compound & space group & system & functional & result & experiment \\
\hline
BiSbBr$_6$ & R3 & - & PBE0@PBE & calculated smallest direct gap 3.791 eV & - \\
intermetallic HfZr & P$\bar{6}$m2 & (11$\bar{2}$0) surface plane, 6.4 Å film & DFT (PBE) & mean distance to the nearest neighbour 3.019 Å; distance between the film's outermost nuclei 4.528 Å; shortest distance between two atoms 3.019 Å & - \\
ferroelectric LiNbO$_3$ & - & - & DFT (PBEsol) & volume 10.5 Å³ per atom & volume = 10.62 Å³/atom (293 K, diffraction) \\
HfSnSe4 & P2/m & S substituting for Se (next to 2 Hf and 1 Sn), 1 in 16 & rev-vdW-DF2 & density of states within about 0.4 eV of the Fermi level 0.220 states/eV per atom & - \\
ZrTiN$_2$ (zirconium titanium nitride) & P4/mmm & (110) surface plane, 6.6 Å film & DFT (LDA) & work function 2.72 eV & - \\
TeSe & P4/mmm & - & rev-vdW-DF2 & volume 28.2 Å³ per atom & - \\
intermetallic PdAuSn$_8$ & C222 & (010) surface plane, 17.3 Å film & vdW-DF-cx & calculated band gap 0.00 eV & - \\
24R-SiC & R3m & - & DFT (LDA) & lattice constant a 3.067 Å; lattice constant c 60.18 Å & a = 3.08, c = 52.89 Å (21R) \\
InAl$_2$As$_3$ (indium aluminum arsenide) & Imm2 & (010) surface plane, 12.4 Å film & DFT (PBE) & mean distance to the nearest neighbour 2.495 Å; distance between the film's outermost nuclei 11.09 Å; shortest distance between two atoms 2.446 Å & - \\
intermetallic InBi & P4/nmm & (100) surface plane, 7.3 Å film & DFT (PBEsol) & work function 3.96 eV & - \\
Ti$_2$InC MAX phase & - & substitutional Ag impurity at the In site, 25% Ag & DFT (PBE) & density of states within about 0.4 eV of the Fermi level 0.504 states/eV per atom & - \\
intermetallic Fe$_2$CoNi & P4/mmm & (110) surface plane, 3.4 Å film & EAM (force field) & surface energy 1.79 J/m² & - \\